DFT results

Calculations on HfFe2Si2 (space group Pbcm) with r2SCAN yield a mean Hf Bader volume of 12.7 Å3, a mean Fe Bader volume of 12.3 Å3 and a mean Si Bader volume of 14.2 Å3. Calculations on C14H10CdO6 (space group P2/c) with r2SCAN+rVV10 shifted to the HSE06 gap yield a long-wavelength refractive index of 1.82, an ion-clamped dielectric constant of 3.30, an optical constant n at 589 nm of 1.88, a birefringence Δn at long wavelengths of 0.430, a birefringence (λ = 589 nm) of 0.511 and an Abbe number of 17. With r2SCAN, we obtain for SmCo3Ga2 (space group P6/mmm) a number of 5d electrons per samarium atom in filled states of 2.3, a centre of gravity of the occupied Sm 5d states with respect to the Fermi energy of -2.75 eV, a number of 3d electrons per cobalt atom in filled states of 7.8, a centre of gravity of the occupied Co 3d states with respect to the Fermi energy of -2.33 eV, a number of 4s electrons per gallium atom in filled states of 1.1 and a centre of gravity of the occupied Ga 4s states with respect to the Fermi energy of -7.28 eV. With HSE06, we obtain for ordered W0.5Mo0.5S2 (space group P-6m2) a calculated minimum direct band gap of 1.91 eV, a bandgap calculated with spin–orbit coupling (SOC) of 1.34 eV and a calculated smallest direct gap including spin–orbit coupling (SOC) of 1.65 eV. Measurements on W0.5Mo0.5S2 (alloy, 2H, P63/mmc) find a smallest direct gap of 1.94 eV (80 K, reflectance spectroscopy). Measurements on W0.5Mo0.5S2 (alloy, P63/mmc) find a band gap of 1.4 eV (photoluminescence at ambient conditions). Calculations on Rb3SF (space group P4/mbm) with r2SCAN+rVV10 yield an effective mass of holes in the a–b plane of 2.4 m_0 and a hole effective mass along the c axis of 13 m_0. Calculations on C6H15NO4 (space group P-3) with r2SCAN+rVV10 shifted to the HSE06 gap yield a long-wavelength refractive index of 1.58, an ion-clamped dielectric constant of 2.51, an optical constant n at 589 nm of 1.60, a birefringence Δn at long wavelengths of 0.008, a birefringence (λ = 589 nm) of 0.008 and an Abbe number of 79. With r2SCAN+rVV10, we obtain for K2CuMgCl5 (space group Cmc21) an electron density-of-states effective mass of 0.42 m_0, a conduction band effective density of states N_c at 300 K of 6.9e+18 cm⁻³, an energy difference between the first and second conduction bands of 0.88 eV, a m_h* of 4.3 m_0, a density of states effective mass of holes of 6.3 m_0 and a hole effective density of states (Nv) at 300 K of 4e+20 cm⁻³. Calculations on Au6SiBi2 (space group Fm-3m) with r2SCAN yield a number of 6p electrons per bismuth atom in filled states of 3.1 and a centre of gravity of the occupied Bi 6p states with respect to the Fermi energy of -3.63 eV. Calculations on AuZn (space group P2/m) with r2SCAN yield a resistivity × MFP, worst axis of 9.26 ×10⁻¹⁶ Ω m². With r2SCAN, we obtain for Ti2Mo5 (space group R-3m) a real part of the dielectric constant at a wavelength of 633 nm of -4.9 and an ε″(633 nm) of 31. Calculations on ScZn2 (space group P6_3/mmc) with r2SCAN yield an atomic volume of 16.5 Å³ per atom. Calculations on La3Ag5Al6 (space group Pmmn) with r2SCAN yield a nearest-neighbour Ag–Al distance of 2.65 Å, a nearest-neighbour Al–Al distance of 2.70 Å, a nearest-neighbour La–Ag distance of 3.16 Å and a nearest-neighbour La–Al distance of 3.21 Å.